Calculated properties

LiTlHg2I6 (space group R-3) | r2SCAN+rVV10 | formation enthalpy -0.57 eV atom⁻¹
Ta3Mo3B4 (space group Amm2, #38) | DFT-r2SCAN | worst-axis resistivity scaling figure of merit ρ0 × λ 15.8 ×10⁻¹⁶ Ω m²
Eu2FeSbO6 (space group C2/m, #12) | r2SCAN+U | mean Bader atomic volume of europium 16.4 Å^3 | mean Bader atomic volume of iron 8.9 Å^3 | mean Bader atomic volume of antimony 8.6 Å^3 | mean Bader atomic volume of oxygen 12.7 Å^3
Lu6Cu23 (space group Fm-3m, #225) | DFT-r2SCAN | electron occupation of the 5d subshell per lutetium atom 2.4 | band center ε_5d − EF of occupied Lu states -2.58 eV | electron occupation of the 4f subshell per lutetium atom 14 | band center ε_4f − EF of occupied Lu states -4.96 eV | electron occupation of the 3d subshell per copper atom 9.7 | band center ε_3d − EF of occupied Cu states -3.26 eV
SrPdZnGe2 (space group I-4m2, #119) | DFT-r2SCAN | Re εr at 633 nm wavelength 4.2 | imaginary relative permittivity (2nk) at 633 nm 12
cubic PrH2 | DFT-r2SCAN | mean imaginary part of the interband dielectric function from 800 to 2500 nm 0.00
La3AlVS7 (space group P6_3, #173) | DFT-HSE06 | calculated bandgap energy 2.58 eV
La2Ag6In (space group P-3m1, #164) | DFT-r2SCAN | mean Bader atomic volume of lanthanum 23.8 Å^3 | mean Bader atomic volume of silver 22.1 Å^3 | mean Bader atomic volume of indium 24.1 Å^3
CuIn2GeO6 (space group P1, #1) | r2SCAN+U | average spin moment ms per Cu site including the moments it induces 1 μ_B
Al2GeO4(OH)2 (space group C2/c, #15) | DFT-r2SCAN | Pugh's ductility index (B/G) 1.62 | longitudinal elastic wave velocity (vl) 7.86 km s⁻¹ | S-wave velocity VS 4.57 km s⁻¹ | vm 5.07 km s⁻¹ | θD 729 K | minimum lattice thermal conductivity 2.2 W/(m K)
Rb3CuHg2F9 (space group C2/m, #12) | r2SCAN+U | distance between the nearest copper and fluorine atoms 1.93 Å | distance between the nearest mercury and fluorine atoms 2.20 Å | distance between the nearest rubidium and fluorine atoms 2.83 Å
Ca3Co2Cu2P4 (space group P-3m1, #164) | DFT-r2SCAN | Ca 3d contribution to N(EF) in states per eV per Ca atom 0.29 | Co 3d contribution to N(EF) in states per eV per Co atom 1.21 | Cu 3d contribution to N(EF) in states per eV per Cu atom 0.094 | P 3p contribution to N(EF) in states per eV per P atom 0.27
La2AuZn2 (space group C2/m, #12) | DFT-r2SCAN | worst-axis resistivity scaling figure of merit ρ0 × λ 33.4 ×10⁻¹⁶ Ω m²
CaLaZnAl (space group F-43m, #216) | DFT-r2SCAN | Im ε_inter at ħω = 0.5 eV 64 | Im ε_inter at ħω = 0.75 eV 41 | Im ε_inter at ħω = 1 eV 16 | Im ε_inter at ħω = 1.25 eV 14 | Im ε_inter at ħω = 1.5 eV 19 | Im ε_inter at ħω = 2 eV 28
Ca2Ir2B (space group Immm, #71) | DFT-r2SCAN | bare plasma frequency ωpl 3.58 eV | √⟨v_F²⟩ 5.82 ×10⁵ m/s | ρ0λ product 23.3 ×10⁻¹⁶ Ω m² | minimum plasma frequency 2.35 eV | largest principal plasma frequency 5.20 eV | resistivity–mean free path product along the best axis 11.8 ×10⁻¹⁶ Ω m²
Zr3Mn7Fe2 (space group R-3m, #166) | DFT-r2SCAN | iron site moment 1.92 μ_B
Sc3Co4Si4 (space group Immm, #71) | DFT-r2SCAN | distance between the nearest cobalt and silicon atoms 2.35 Å | distance between the nearest scandium and silicon atoms 2.72 Å
ordered LaGa0.5Al1.5 (space group Pmm2, #25) | DFT-r2SCAN (remark: metallic, and in good metals electrons carry most of the heat) | electronic heat conductivity λe at 300 K by the Wiedemann–Franz–Lorenz law 17 W/(m K) | Pugh's ductility index (B/G) 1.28 | longitudinal elastic wave velocity (vl) 5.36 km s⁻¹ | S-wave velocity VS 3.31 km s⁻¹ | vm 3.65 km s⁻¹ | θD 371 K | minimum lattice thermal conductivity 0.77 W/(m K)
HoMnB4 (space group Pbam, #55) | DFT-r2SCAN (remark: 4f moments left out) | d(log moment)/d(log volume) 2.85 | K 193 GPa
Fe2As3 (space group R-3c) | DFT-r2SCAN | formation enthalpy -0.01 eV atom⁻¹
BiInBr6 (space group C2, #5) | r2SCAN+rVV10 shifted to the HSE06 gap | n∞ 2.14 | high-frequency dielectric constant 4.57 | index of refraction n for 589 nm light 2.24 | long-wavelength Δn 0.051 | 589 nm birefringence 0.059 | Abbe number 15
FeCo5Ga4 (space group P4/mmm, #123) | DFT-r2SCAN | shear modulus of elasticity 96.2 GPa | modulus of elasticity 246 GPa | Poisson's ratio σ 0.28 | D_calc 8.98 g/cc | K 186 GPa | universal anisotropy 0.68
TiO2 (space group I4/mmm, #139) | DFT-r2SCAN | Ti-site Vzz 1.48 ×10²¹ V/m² | asymmetry parameter η of the Ti EFG tensor 0.47 | absolute value of eQV_zz/h at the titanium nucleus 8.82 MHz | Ti NQR frequency ν_NQR (highest line) 1.85 MHz; vs expt.: TiO2 (I41/amd): quadrupole coupling = 4.79 MHz (for Ti, for ⁴⁹Ti, at room temperature, by nuclear magnetic resonance, on a powder); TiO2 (P42/mnm): field gradient asymmetry = 0.19 (for Ti, at room temperature, by nuclear magnetic resonance, on a powder)
BaBi3Sb (space group P-1, #2) | r2SCAN+rVV10 | NN Sb–Sb separation 2.92 Å | distance between the nearest bismuth and antimony atoms 3.03 Å | NN Bi–Bi separation 3.11 Å | distance between the nearest barium and antimony atoms 3.49 Å